r²SCAN+D3(BJ)-ATM gives hexagonal zinc telluride (ZnTe) (space group No. 181) a theoretical widest gap near the Fermi level of 1.070 eV and a theoretical gap between filled and empty levels of 1.070 eV. In the lab, ZnTe (sphalerite, F-43m) shows a band gap of 2.25 eV (at Γ).
DFT-r2SCAN predicts that the (110) face of tetragonal Ta4Ir (space group No. 87) (10.1-Å-thick slab) has a mean distance to the nearest neighbour of 2.734 Å, a distance between the film's outermost nuclei of 8.692 Å and a shortest distance between two atoms of 2.619 Å.
PET-OMat-S (machine-learned potential) predicts that neutral Li_{i} in triclinic In6As5Sb (space group No. 2) (24-atom simulation cell, with respect to the elemental phases) has a defect formation energy of -0.7 eV.
v2-sregTM gives Au substituting for Hg (4-fold site) in Rb5Hg19 (space group I4/m) (1 in 19) a density of states within about 0.4 eV of the Fermi level of 0.352 states/eV per atom.
DFT (LDA) predicts that neutral As_{i} in rhombohedral In4GaAsSb4 (space group No. 160) (30-atom simulation cell, with respect to the elemental phases) (remark: doubtful: it includes the strain energy of another functional's geometry) has a defect formation energy of 1.8 eV.
PBEsol+SOC predicts that the (110) surface of Heusler TiCo2Al (space group Fm-3m) (4.1 Å film) has a net moment of 0.0 μB/atom.
N12-SX gives the (100) face of monoclinic magnesium sesquicarbide (Mg2C3) (space group No. 12) (9.3-Å-thick slab) an electron affinity of 2.6 eV.
DFT-HSE06 gives the (11-20) surface of HfTe (space group P-6m2) (7.4 Å film) an ionization energy of 3.6 eV.
DD-RSH-CAM gives N_{S} (site 3 of 4) in triclinic LiMoS2 (space group No. 2) (1-in-24 replacement) (remark: doubtful: the cells may be in different spin or electronic states, so their differences needn't come from the stated change) a theoretical widest gap near the Fermi level of 1.585 eV, a theoretical gap between filled and empty levels of 1.585 eV and a largest spin moment on one atom of 1.272 μB.
DFT-HSE06 predicts that a neutral Ba vacancy in Ba2AlNbO6 (space group P4/mmm) (30-atom cell) (remark: doubtful: the moment doesn't fit the electron count, so bands are partly filled on this k-mesh) has a theoretical widest gap near the Fermi level of 0.639 eV, a theoretical gap between filled and empty levels of 0.000 eV, a net spin moment of the cell of 1 μB and a largest spin moment on one atom of 0.360 μB.
DFT-PBEsol gives Na substituting for Y (site 1 of 2) in cubic Y2O3 (space group Ia-3) (1 in 16) a net spin moment of the cell of 2 μB and a largest spin moment on one atom of 0.148 μB.
DFT-HSE06 gives a neutral Ca interstitial in CaBi2ZrO6 (space group R3) (30-atom cell, from the pure elements) a defect formation energy of -0.3 eV.
DFT-r2SCAN predicts that the (11-20) face of trigonal CsScGeBr6 (space group No. 149) (10.5-Å-thick slab) has an ionization energy of 6.5 eV.
DFT-HSE06 gives cubic barium disilicide an energy of formation of -0.4 eV/atom. Experimentally, BaSi2 (Pnma) has a formation enthalpy of -140 kJ/mol (powder, Knudsen effusion vapour pressures).
DFT-PBEsol predicts that C_{N} (site 2 of 4) in tetragonal Ta2WMo3N4 (space group No. 99) (1-in-16 replacement) has a substitution energy of 1.2 eV.
DFT-HSE06 predicts that Pb_{Al} (site 2 of 3) in monoclinic In2Ga3Al3P8 (space group No. 6) (1-in-6 replacement) has a theoretical widest gap near the Fermi level of 0.645 eV and a theoretical gap between filled and empty levels of 0.000 eV.